Calculated properties

As measured, unstrained MoAs2 (C2) has a volume of 16.77 Å³/atom (diffraction). With PET-OMat-S (machine-learned potential), we obtain for MoAs2 (space group Cmc2_1, No. 36) (-1% biaxial strain in the (001) plane) an atomic volume of 17.0 Å3/atom.
Calculations on LuPt2Al2 (space group P4/nmm, No. 129) with SevenNet-0 (machine-learned potential) yield an atomic volume of 18.1 Å3/atom.
With DFT (PBEsol), we obtain for Rb3RhH6 (space group Fm-3m) (at 3 GPa) an atomic volume of 14.5 Å3/atom.
With DFT (PBEsol), we obtain for KLaTi2O6 (space group Amm2, No. 38) an atomic volume of 11.8 Å3/atom.
Experiment gives unstrained NaF (Fm-3m) a volume of 12.44 Å³/atom (303 K, diffraction). Calculations on B1 NaF (+1.6% biaxial strain in the (001) plane) with DFT (PBEsol) yield an atomic volume of 12.7 Å3/atom.
With DFT (PBEsol), we obtain for Sr4N2HBr (space group R-3m, No. 166) an atomic volume of 21.5 Å3/atom.
Calculations on SrCd6Zn4 (space group P-6m2, No. 187) with r2SCAN+rVV10+SOC yield an atomic volume of 20.5 Å3/atom.
With DFT (PBEsol), we obtain for MoCu3Te4 (space group P-43m, No. 215) an atomic volume of 24.1 Å3/atom.
Calculations on Hf9Ni11 (space group I4/m, No. 87) (at 6 GPa) with HSE06 hybrid DFT yield an atomic volume of 15.0 Å3/atom.
When C22H12N2O2S (P-1) at ambient pressure is measured, the volume is 10.21 Å³/atom (173 K, diffraction). Calculations on C22H12N2O2S (space group P-1, No. 2) (at 4 GPa) with SevenNet-l3i5+D3(BJ) (machine-learned potential) yield an atomic volume of 7.9 Å3/atom.
Calculations on PdIn2 (space group I4/mcm) with MACE-MPA-0 (machine-learned potential) yield an atomic volume of 21.1 Å3/atom.
Experiment gives Au3Cd (P4/mmm) a volume of 17.46 Å³/atom (diffraction). With DFT (PBEsol), we obtain for Au3Cd (space group I4/mmm) an atomic volume of 17.5 Å3/atom.
With rev-vdW-DF2, we obtain for Ta4Te7S (space group Pm) an atomic volume of 25.6 Å3/atom.
Calculations on In4SnS4 (space group Pa-3, No. 205) with r2SCAN meta-GGA yield an atomic volume of 27.4 Å3/atom.
With vdW-DF-C09, we obtain for Na2SiMoN4 (space group I-4, No. 82) an atomic volume of 13.6 Å3/atom.
With vdW-DF3-opt2, we obtain for HfWTi2Si4 (space group Pmm2, No. 25) an atomic volume of 15.5 Å3/atom.
With rev-vdW-DF2, we obtain for BeCu2GeS4 (space group I-4, No. 82) (-1.5% biaxial strain in the (001) plane) an atomic volume of 17.1 Å3/atom.
Calculations on La3LuPt4Sn2 (space group Amm2, No. 38) with DFT (PBEsol) yield an atomic volume of 23.0 Å3/atom.
With HSE06 hybrid DFT, we obtain for HfTi2Cr2N5 (space group R3m, No. 160) (+2.4% biaxial strain in the (0001) plane) an atomic volume of 10.0 Å3/atom.
Calculations on Fe2Pt3Ni2 (space group Cm, No. 8) (-1% biaxial strain in the (010) plane) with PET-OMat-S (machine-learned potential) yield an atomic volume of 13.0 Å3/atom.
Calculations on K2FeSe2O6 (space group R-3m, No. 166) with MACE-MPA-0 (machine-learned potential) yield an atomic volume of 16.3 Å3/atom.
Calculations on ordered Zr0.75Ti0.25As (space group P3m1, No. 156) (at 5 GPa) with PET-OMAD-S (machine-learned potential) yield an atomic volume of 18.4 Å3/atom.
Measurements on C6H7NO3 (P21/m) find a volume of 9.54 Å³/atom (200 K, diffraction). Calculations on C6H7NO3 (space group P2_1/m, No. 11) with HSE06+D3 yield an atomic volume of 9.4 Å3/atom.
Calculations on Ti2F3Br3 (space group Amm2) with r2SCAN+D3(BJ) yield an atomic volume of 23.0 Å3/atom.